Simulation summary

DFT-r2SCAN run on trigonal TaHf7N4 (P3m1) finished: E_f = -1.32 eV/atom
optB88-vdW run on Zn2HgO3 (C2/m) (remark: doubtful: it includes the strain energy of another functional's geometry) finished: E_f = -1.22 eV/atom
DFT-HSE06 run on Os4Rh5 (I4/mmm) finished: E_f = 0.02 eV/atom
DFT-r2SCAN run on Ni4Cu5Sn3 (P3m1) finished: E_f = -0.01 eV/atom
PET-OMat-S (machine-learned potential) run on orthorhombic NiSe2 (Pbca) (remark: doubtful: it includes the strain energy of another functional's geometry) finished: E_f = -0.23 eV/atom; vs experiment: NiSe2 (Pa-3): formation enthalpy -115.5 kJ/mol (298.15 K, direct reaction calorimetry)
vdW-DF3-opt2 run on orthorhombic Sc2Te3 (Fddd) finished: E_f = -1.26 eV/atom
DFT-HSE06 run on rhombohedral Cs2O (R-3m) finished: E_f = -0.91 eV/atom; vs experiment: Cs2O (hexagonal, R-3m): formation enthalpy -346 kJ/mol, or -1.195 eV/atom (298 K)
MACE-MPA-0 (machine-learned potential) run on Sc5Ag4Cd (P4/mmm) finished: E_f = -0.29 eV/atom
DFT-r2SCAN run on Ga2Sb2STe5, two-dimensional structure (remark: doubtful: it includes the strain energy of another functional's geometry) finished: E_f = -0.17 eV/atom
optB88-vdW run on PbZn2O3 (Immm) finished: E_f = -1.43 eV/atom
DFT (LDA) run on hexagonal TaVSi (P-62m) (remark: doubtful: it includes the strain energy of another functional's geometry) finished: E_f = -0.55 eV/atom
SevenNet-0 (machine-learned potential) run on orthorhombic CuO (Cmce), Cmca starting structure (remark: doubtful: it includes the strain energy of another functional's geometry) finished: E_f = -0.48 eV/atom; vs experiment: CuO (C2/c): formation enthalpy -156.1 kJ/mol (from enthalpy of combustion of the metal)
DFT-HSE06 run on monoclinic Co3Au3Ag2 (Pm) (remark: doubtful: it includes the strain energy of another functional's geometry) finished: E_f = 0.06 eV/atom
N12 run on HfZrPtS6 (P3m1) (remark: doubtful: it includes the strain energy of another functional's geometry) finished: E_f = -1.05 eV/atom
DFT (LDA) run on BaNiO3-type BaTiSe3 (remark: doubtful: it includes the strain energy of another functional's geometry) finished: E_f = -1.52 eV/atom
DFT (LDA) run on cubic ordered Cs0.75Rb0.25Cl (Im-3m) finished: E_f = -2.16 eV/atom
DFT-HSE06 run on Mg5CrNi2O8 (P4/mmm) finished: E_f = -2.32 eV/atom
DFT-r2SCAN run on trigonal InAl3NAs3 (P3m1) finished: E_f = -0.34 eV/atom
TPSS run on K2PdS2 (Cmc21) (remark: doubtful: it includes the strain energy of another functional's geometry) finished: E_f = -0.88 eV/atom
r2SCAN+rVV10 run on cubic SrPbO3 (Pm-3m) finished: E_f = -1.88 eV/atom; vs experiment: SrPbO3 (Pnma): formation enthalpy -949.4 kJ/mol, or -1.968 eV/atom (powder, 298.15 K, isoperibol solution calorimetry in 6M HCl)
DFT-HSE06 run on Co2AuAl4 (Imm2) finished: E_f = -0.13 eV/atom
DFT-r2SCAN run on orthorhombic Pb2Sn2SeS3 (Cmmm) finished: E_f = -0.54 eV/atom
revTPSS run on In5C3N (P63mc) (remark: doubtful: it includes the strain energy of another functional's geometry) finished: E_f = 0.77 eV/atom
rVV10 run on dry ice (CO2) finished: E_f = -1.45 eV/atom
optB88-vdW run on orthorhombic BaFePtP2 (F222) (remark: doubtful: it includes the strain energy of another functional's geometry) finished: E_f = -0.80 eV/atom
DFT-PBEsol run on tetragonal Pt4CuZn3 (I4/mmm) finished: E_f = -0.47 eV/atom
MACE-MPA-0 (machine-learned potential) run on Fe5Co4Ni (P4/mmm) finished: E_f = -0.03 eV/atom
DFT-HSE06 run on monoclinic CuSnBiSb (Pm) (remark: doubtful: it includes the strain energy of another functional's geometry) finished: E_f = 0.15 eV/atom
OFR2 run on monoclinic Ir2Ga5 (C2/c) (remark: doubtful: it includes the strain energy of another functional's geometry) finished: E_f = -0.41 eV/atom
LAK run on orthorhombic Nb2TaIrO8 (Imm2) (remark: doubtful: it includes the strain energy of another functional's geometry) finished: E_f = -2.41 eV/atom
DFT-r2SCAN run on orthorhombic ordered Na0.75Li0.25Se (Amm2) finished: E_f = -0.91 eV/atom
DFT (LDA) run on Nb3Au2 (I4/mmm) (remark: doubtful: it includes the strain energy of another functional's geometry) finished: E_f = -0.17 eV/atom